Computed values

Formula, Space group, Case, lab value, Theory, Remark, Result
PtInSi, P4/nmm, [110] axis strained uniaxially by +0.75%, -, r²SCAN, -, mean transverse strain -0.303 %
C₂H₁₈ZnN₂O₁₂S₂, P1̄, at p = 1 GPa, -, r2SCAN+D3(BJ), -, calculated smallest direct gap 6.178 eV
B2 strontium sulphide, -, at p = 1.5 GPa, "SrS (NaCl type, Fm-3m) at ambient pressure: smallest direct gap 4.83 eV (single crystal, 2 K, direct gap at X point)", AM05, -, calculated smallest direct gap 1.792 eV
GeSnC, Ima2, -, -, LDA, -, formation energy 0.66 eV per atom
LiGa3, Cmmm, -, -, AM05, doubtful: it includes the strain energy of another functional's geometry, formation energy -0.16 eV per atom
ordered YTe₀.₅S₀.₅, R3m, -, -, HSE03, -, lowest optical phonon at the zone centre (negative if imaginary) 125.2 cm⁻¹
CrFePt6, P4/mmm, -1.6% biaxial strain in the (110) plane, -, r²SCAN, -, volume 14.6 Å³ per atom
Ta₄N₅, I4/m, -, -, MS1, -, density of states within about 0.2 eV of the Fermi level 0.169 states/eV per atom
Cu₃ZnAl₂, Imma, -, -, MACE-MPA-0 (machine-learned potential), without LO-TO splitting, highest zone-center phonon frequency 310 cm⁻¹
La₈Cu₂Ag, C2/m, (010) in-plane biaxial strain of -0.8%, -, GGA-PBEsol, -, "density of states within about 0.4 eV of the Fermi level 1.098 states/eV per atom; energy relative to the unstrained cell 0.729 meV/atom; mean in-plane stress, positive in tension -0.491 GPa"
Sc2FeIr, P4/mmm, -, -, MN15-L, -, net magnetic moment 0.28 μB per atom
Ca2AuO2Cl, R-3m, -, -, LDA, -, bulk modulus 75 GPa
Sn₆Ge₂TeSe₇, I4/mmm, -, -, GGA-PBEsol, -, formation energy -0.36 eV per atom
Na2YBiTe4, P2/m, -, -, N12-SX, doubtful, mean electron effective mass 0.20 electron masses
SnSe, I4/m, -0.8% biaxial strain in the (001) plane, unstrained SnSe (Fm-3m): volume 27.27 Å³/atom (diffraction), PET-OMat-S (machine-learned potential), -, volume 35.3 Å³ per atom
Hf₂Ti₂In, Pmmm, (001) in-plane biaxial strain of +1%, -, r²SCAN, doubtful, energy relative to the unstrained cell 1.761 meV/atom